DFT results

At the r2SCAN level, YInI (space group P-3m1) shows a calculated energy band gap of 0.00 eV.
At the GW (G₀W₀@PBE) level, CsCdAs3O6 (space group R3) shows a calculated energy band gap of 4.22 eV.
According to HSE06, cubic YbPd<sub>3</sub>B (space group Pm-3m) has a calculated energy band gap of 0.00 eV.
At the PBEsol level, cubic titanium monophosphide (TiP) (space group Fm-3m) (using the ScP cell parameters) shows a calculated energy band gap of 0.00 eV.
According to HISS, orthorhombic Hf<sub>2</sub>NbGa (space group Cmcm) (using the Hf<sub>2</sub>NbAl cell parameters) has a calculated energy band gap of 0.00 eV.
According to PBEsol, orthorhombic Lu<sub>2</sub>Pd<sub>5</sub>B<sub>4</sub> (space group Fmmm) has a calculated energy band gap of 0.00 eV.
At the SOGGA11-X level, rhombohedral ordered Mg<sub>0.6</sub>Hg<sub>0.4</sub>S<sub>0.2</sub>Te<sub>0.8</sub> (space group R3m) (under uniaxial strain of +3% in the [1-100] direction, other dimensions fixed) shows a calculated energy band gap of 2.79 eV.
According to LAK, hexagonal NbW<sub>2</sub>AlC<sub>2</sub> (space group P6<sub>3</sub>/mmc) has a calculated energy band gap of 0.00 eV.
According to HSE06, stannite copper cadmium germanium selenide has a calculated energy band gap of 0.87 eV. Measurements on it find a band gap of 1.2 eV (tetragonal stannite, single crystal, 300 K, optical absorption).
According to r2SCAN, monoclinic HgAlInSe<sub>2</sub>Te<sub>2</sub> (space group C2) has a calculated energy band gap of 1.24 eV.
At the HSE12s level, orthorhombic VCrB<sub>4</sub> (space group Pmma) (using the VWB<sub>4</sub> cell parameters) shows a calculated energy band gap of 0.00 eV.
At the GW (G₀W₀@r²SCAN) level, monoclinic ordered PbCd<sub>2</sub>Se<sub>1.5</sub>Te<sub>1.5</sub> (space group Cm) (pressure: 3 GPa) shows a calculated energy band gap of 1.58 eV.
According to HSEsol, MnFe2PdPt2 (space group P4mm) (remark: not the ground state) has a calculated energy band gap of 0.00 eV.
At the SOGGA level, monoclinic Ti<sub>5</sub>CrSn<sub>2</sub>O (space group Cm) shows a calculated energy band gap of 0.00 eV.
At the v2-sregTM level, cubic TiIr (space group Pm-3m) shows a calculated energy band gap of 0.00 eV. When TiIr (phase not stated) is measured, the band gap is 0 eV (a metal, no gap).
According to HISS+SOC, YPdAl5 (space group P4/mmm) (-0.5% uniaxial strain along [100]) has a calculated energy band gap of 0.00 eV.